Calculated properties

[DFT (r2SCAN)] Ba2Cd3O5 in C2/m: net moment = 0.00 μB per atom
[r²SCAN+U] Mg7NiO8 in P4/mmm: elongation of the equilibrium shape = 1, flatness of the equilibrium shape = 1.03, share of the equilibrium shape on its main form of face = 66 %, mean surface energy of the equilibrium shape = 1.09 J/m², formation energy of a 5 nm particle = -2.732 eV per atom, sphericity of the equilibrium shape = 0.81
[DFT (r2SCAN)] Mg7Zn8Os(CO3)16 in R-3: net moment = 0.00 μB per atom
[DFT (PBEsol)] C40 TiSi2 in P6222: shear modulus = 124 GPa, Young's modulus = 293 GPa [lab value: TiSi2 (Fddd): shear modulus 116.9 GPa (single crystal, Hill average of Nakamura's measured elastic constants), Young's modulus 272 GPa (293 K)]
[hybrid DFT (HSE06)] MgNiO2 in I4/mmm: calculated least direct gap = 4.79 eV, density = 5.22 g/cm³, energy above competing phases = 6 meV/atom
[hybrid DFT (HSE06)] Zn4Ga3Al5O16 in R32: calculated least direct gap = 5.35 eV, calculated band gap with spin-orbit coupling = 5.28 eV, density = 5.23 g/cm³, energy above competing phases = 5 meV/atom
[DFT (PBEsol)] Pd5Be4Se in I4/mmm: energy of formation = -0.55 eV per atom
[r²SCAN+rVV10] tetragonal TlS in I4/mcm: bulk modulus = 34 GPa [lab value: bulk modulus 29 GPa (TlSe type (TlS I), polycrystal, 298 K, high-pressure X-ray diffraction)]
[DFT (r2SCAN)] Co28Al in I-43m: net moment = 1.73 μB per atom
[hybrid DFT (HSE06)] CdZnGe2N4 in I-4: calculated least direct gap = 2.48 eV
[the study of doping limits (r²SCAN, against HSE06's band edges)] luzonite Cu3AsS4: p-type doping limit above the valence-band top = -1.16 eV, n-type doping limit below the conduction-band bottom = 0.14 eV
[r²SCAN+D4] Ta2Se in P4/nmm: shear modulus = 43 GPa, Young's modulus = 110 GPa
[HSE06+D3] P-phase NaNbO3 in Pbcm: calculated band gap = 3.95 eV [lab value: band gap 3.4 eV (approximate typical value)]
[r²SCAN+rVV10] Ba4TiBi4 in P-421c: net moment = 0.00 μB per atom
[DFT (r2SCAN)] NiIrO4 in Cmmm, neutral vacant O site: change of the net moment by a vacancy = 1.89 μB
[DFT (r2SCAN)] FePdP in P-62m: volume = 12.8 Å³ per atom
[DFT (r2SCAN)] Na5Ca7Co4N12 in C2: size of the spin polarisation at Fermi level = 12 %, lead of parallel spins over the best other order = -22.9 meV per magnetic atom
[r²SCAN+rVV10] TlBiMn2O6 in R3: exfoliation energy = 26.9 meV/Å², exfoliation energy without the dispersion term = 10.6 meV/Å²
[DFT (r2SCAN)] Cs2AgVSe2S2 in Fdd2: density = 4.05 g/cm³, cohesive energy = 3.60 eV/atom
[RPBE] 9R-BaRuO3 in R-3m, (10-11) surface: adsorption energy of H by RPBE = -0.62 eV, adsorption energy of CO by RPBE = -1.76 eV, adsorption energy of H less that of CO by RPBE = 1.14 eV
[r²SCAN+U] Sr2NiIrO6 in Pmn21: volume = 12.2 Å³ per atom
[DFT (r2SCAN)] K2MgBeP2 in Ibam: shear modulus = 23 GPa, Young's modulus = 56 GPa
[DFT (r2SCAN)] FeCo3B4 in Pm: energy of formation = -0.26 eV per atom
[r²SCAN+rVV10] Ba6Cd2As2S5 in R-3m: net moment = 0.00 μB per atom
[r²SCAN+rVV10] CuHgBeGaTe4 in I-4, (100) surface: surface energy = 0.63 J/m²
[DFT (r2SCAN)] BaV4O10 in C2/m: energy of formation = -2.75 eV per atom
[r²SCAN+rVV10] BaSr2La3Te6 in P4/mmm: density = 5.78 g/cm³, energy above competing phases = 49 meV/atom, cohesive energy = 4.72 eV/atom, states at Fermi level = 0.41 per eV per atom
[hybrid DFT (HSE06)] Rb2BeSiTe2Se2 in C2/c: calculated least direct gap = 2.86 eV
[the study of a defect (r²SCAN, against HSE06's band edges)] Rb3CuSi4 in Pmmn, Ni-for-Cu substitution: defect's formation energy in mid-gap, under the growth that favours it = 1.14 eV
[DFT (PBEsol)] MnIrSi2 in Fm-3m, compare: mixture: band gap in PBEsol = 0.00 eV
[r²SCANh] Cd15SnGe8Si8P32 in P-4: energy of formation = -0.21 eV per atom
[hybrid DFT (HSE06)] AgAu3Sc4O8 in P63/mmc: calculated band gap with spin-orbit coupling = 2.79 eV